DFT results

Ga2GeTe (space group I-42d, no. 122) by PET-MAD-S 1.6 (machine-learned potential) -> volume per atom 26.4 Å³ per atom
SiC (space group Imm2), at 4 GPa by hybrid DFT (HSE06) -> volume per atom 11.0 Å³ per atom [measured: SiC (24-layer polytype, R3m) at ambient pressure: volume = 10.37 Å³/atom (diffraction)]
Al2Sc2Zr (space group I4/mmm, no. 139) by hybrid DFT (HSE06) -> volume per atom 20.7 Å³ per atom
Sn2PtSSe5 (space group P3m1), at 2 GPa by r2SCAN+rVV10 -> volume per atom 22.7 Å³ per atom
CuSbSe (space group Pnma) by HISS -> volume per atom 24.9 Å³ per atom
Y6TeS12 (space group R-3, no. 148) by DFT (r2SCAN) -> volume per atom 23.9 Å³ per atom
Sr2Al3Sn (space group R-3m, no. 166) by DFT-PBEsol -> volume per atom 24.1 Å³ per atom
Si5C2Ge3 (space group R3m, no. 160) by r2SCAN+SOC -> volume per atom 16.6 Å³ per atom
GaAl2Sb3 (space group C222_1, no. 20) by DFT-PBEsol -> volume per atom 29.0 Å³ per atom
Zr2NiSi2 (space group P4/mbm, no. 127) by PET-OMat-S (machine-learned potential) -> volume per atom 16.2 Å³ per atom
Cd3Zn3SeTe5 (space group P3m1), at 1 GPa by DFT (r2SCAN) -> volume per atom 30.2 Å³ per atom
β-beryllium oxide, (100)-plane biaxial strain: +2.4% by PBEsol+D3(BJ) -> volume per atom 7.2 Å³ per atom [measured: unstrained BeO (P42/mnm): volume = 6.97 Å³/atom (diffraction)]